Computed values

When Sc₇Al (space group P6̄m2) is calculated with r²SCAN, the calculated band gap is 0.00 eV. We ran r²SCAN on BiAuS₂ (space group C2/c) and found that its calculated band gap is 1.07 eV. We ran r²SCAN on Sc3BN (space group P3m1) and found that its calculated band gap is 0.00 eV. We ran HSE on Li₂LuYFe₂H₁₂ (space group P4̄m2) and found that its calculated band gap is 4.09 eV. When Ti3Ru2O11 (space group C2/c) is calculated with HSE, the calculated band gap is 1.55 eV. When SrPbSe₂ (space group I4₁/amd) is calculated with HSE, the calculated band gap is 2.01 eV. We ran DD-RSH-CAM on NaVCl₆ (space group C2/c) and found that its calculated band gap is 2.75 eV. We ran HSE on wurtzite MgS (space group P63mc) and found that its calculated band gap is 4.57 eV. We ran r²SCAN on La₂Zn₃Ga₆ (space group P6̄2m) and found that its calculated band gap is 0.00 eV. When Gd2RhIrB4 (space group P21/m) is calculated with HSE, the calculated band gap is 0.00 eV. We ran HSE on Ru₂TaIn (space group Fm3̄m) and found that its calculated band gap is 0.40 eV. When LaNbO4 (space group Cmc21) is calculated with r2SCANh, the calculated band gap is 4.29 eV. Experimentally, LaNbO4 (monoclinic fergusonite, C2/c) has a band gap of 4.35 eV (powder, UV-vis diffuse reflectance).